| Formula | Space group | measured | Functional | Bulk elastic modulus [GPa] |
|---|---|---|---|---|
| trigonal lithium calcium hexafluoroaluminate | P$\bar{3}$1c | - | AM05 | 67 |
| lime (calcia) | - | bulk modulus 113 GPa | vdW-DF-cx | 114 |
| half-Heusler HfCoSb | - | - | HSE06+D3 | 174 |
| rock-salt vanadium(III) nitride | Fm$\bar{3}$m | VN (Fm-3m): bulk modulus 267.7 GPa (film, from elastic constants measured by line-focus acoustic microscopy) | vdW-DF-cx | 340 |
| orthorhombic zinc monoantimonide | Pbca | bulk modulus 54.75 GPa (single crystal, 300 K, Hill average of ultrasonic elastic constants) | DFT-r2SCAN | 55 |
| hexagonal rhenium tetraboride | P6$_{3}$/mmc | - | revTPSS | 328 |
| chalcopyrite AgGaS2 | I-42d | bulk modulus 72.2 GPa (average of published measurements) | vdW-DF2 | 50 |
| fcc metallic silver | - | bulk modulus 103.6 GPa | r2SCAN+D4 | 110 |
| reedmergnerite (NaSi$_{3}$BO$_{8}$) | - | bulk modulus 69 GPa (reedmergnerite, single crystal, high-pressure X-ray diffraction) | LAK | 83 |
| orthorhombic BaV$_{2}$O$_{6}$·H$_{2}$O | P2$_{1}$2$_{1}$2$_{1}$ | - | BEEF-vdW, Reuss's bound, as under hydrostatic pressure | 24 |
| cubic Ca$_{3}$Fe$_{2}$Si$_{3}$O$_{12}$ | Ia$\bar{3}$d | bulk modulus 158.8 GPa (andradite, 298 K) | DFT-HSE06 | 153 |
| hexagonal SrIn$_{2}$As$_{2}$ | P6$_{3}$/mmc | - | r2SCAN+D4 | 52 |
| AlB2-type vanadium diboride | P6/mmm | bulk modulus 286 GPa | optB86b-vdW | 288 |
| Ca2CuO3 | Immm | - | BLYP, Reuss's bound, as under hydrostatic pressure | 101 |
| γ-cuprous iodide | F$\bar{4}$3m | bulk modulus 35.5 GPa | PET-OMat, Reuss's bound at 300 K, on a structure that the potential relaxed and DFT didn't | 40 |
| matlockite-type lead bromide fluoride | - | - | r2SCAN+D3, Reuss's bound, as under hydrostatic pressure | 43 |